YSbS3 [P21/m], (010) surface, 12.2 Å film | DFT-HSE06 | calculated minimum direct band gap 2.257 eV
As2 La1 Rh1 Ru1 [I$\bar{4}$m2] | r2SCAN+D3(BJ) | density of electronic states g(E) within roughly 0.4 eV on either side of the Fermi level 0.533 states/eV per atom
Ga1 Ni1 Rh2 Sc4 [R$\bar{3}$m] | DFT-HSE06 | density of electronic states g(E) within roughly 0.2 eV on either side of the Fermi level 0.432 states/eV per atom
Ca3 Ga3 Ni2 [C2/m] | MACE-MPA-0 (machine-learned potential) | lowest optical-branch frequency at the BZ center (negative for an imaginary mode) 28.80 1/cm
Rh1 Ru5 [R32], (10$\bar{1}$0) facet, 6.7 Å thick film | DFT-PBEsol | density of electronic states g(E) within roughly 0.2 eV on either side of the Fermi level 1.360 states/eV per atom
B1 Ga3 N2 P2 [P3m1], (11$\bar{2}$0) facet, 8.3 Å thick film | DFT-r2SCAN | avg. NN distance r$_{NN}$ 1.868 Å | height difference between the highest and lowest nuclei in the film 8.127 Å | shortest interatomic contact 1.400 Å
tetragonal YNbO4 [I41/a], (001) surface, 13.6 Å film | DFT-HSE06 | calculated minimum direct band gap 5.547 eV; vs observed: bulk YNbO4 (monoclinic fergusonite, C2/c): band gap = 4.56 eV (powder, 300 K, diffuse reflectance)
Al2 Rh1 Ru1 [Fm$\bar{3}$m], (110) facet, 8.4 Å thick film | DFT (LDA) (remark: doubtful: it includes the strain energy of another functional's geometry) | surface energy per unit area 2.62 J m-2
BaScP [P4/nmm], (100) surface, 10.5 Å film | DFT-PBEsol | surface energy per unit area 0.84 J m-2
Cr1 N4 Ti2 Zr1 [P4/mmm], neutral Ti-on-Zr antisite defect (TiZr), 32 atoms per supercell, pure elements as reference | r2SCAN+rVV10 | defect formation enthalpy ΔH$_{f}$ -0.48 eV
Mo2SeS3 [Pm], sheet, 2 layers | DFT (LDA) (remark: doubtful) | E$_{vac}$ − E$_{VBM}$ 5.97 eV
Sc3RuPt2 [P-3m1], (10-10) surface, 11.8 Å film | DFT-HSE06 | calculated electronic band gap 0.00 eV